Simulation summary

* MnFe2Co [Pmmm, #47], -0.75% uniaxial strain parallel to [100]: DFT-PBEsol magnetic moment 2.01 Bohr magnetons per atom
* WMoSi4 [P2]: DFT-HSE06 theoretical E_g 0.41 eV
* Ti3NiSi4 [Pmc21, #26], (001) biaxial strain, ε = +1%: DFT-PBE mean density of states in a window of roughly ±0.4 eV centred on E_F 0.568 states/eV per atom, elastic strain energy 1.709 meV per atom, ⟨σ_∥⟩ (tension positive) 1.934 GPa
* RuV2NbO8 [Cm], +1.5% uniaxial strain along [001]: DFT-PBEsol theoretical E_g 0.00 eV
* In7P4As3 [Cm, #8]: PBE+D3(BJ) theoretical minimum direct band gap 0.229 eV
* ScSbSe2Te [R3m, #160], (0001) biaxial strain, ε = -0.8%: PBE+D3(BJ) strain component in the direction normal to (0001) 0.537 %
* PbZrO3 [P4mm, #99]: DFT-PBEsol reciprocal of the direction-averaged inverse hole effective mass 0.578 m_e
* Pd3Nb2Se8 [Pbam, #55], -1.2% uniaxial strain parallel to [100]: DFT-PBEsol average electron effective mass 0.50 m_e
* CaFe2HfO6 [R32, #155]: MACE-MPA-0 (machine-learned potential) (remark: without LO-TO splitting) highest-frequency Γ mode without LO–TO splitting 571 cm-1
* WAs2 [C2/m, #12], +1.5% uniaxial strain parallel to [100]: DFT-PBE length of lattice vector a 9.308 Å, unit-cell parameter b 3.342 Å, c 7.748 Å, mass per unit volume 10.56 g cm⁻³, ⟨d_NN⟩ 2.584 Å, d_min(As–first shell) 2.504 Å [lab value: WAs2 (C2/m): a = 9.079, b = 3.318, c = 7.692 Å (on the paper's own axes)]
* SnWO5 [Pmc21, #26]: DFT-PBE theoretical E_g 2.12 eV
* InPS4 [I-4, #82], +3% uniaxial strain parallel to [100]: DFT-PBE c 8.972 Å, mass per unit volume 2.858 g cm⁻³, ⟨d_NN⟩ 2.138 Å, d_min(In–first shell) 2.525 Å, d_max from In to its first coordination shell 2.529 Å, average transverse strain -0.576 % [lab value: unstrained InPS4 (I-4): a = 5.623, c = 9.058 Å (diffraction); unstrained InPS4 (tetragonal, I-4): density = 3.16 g/cm³]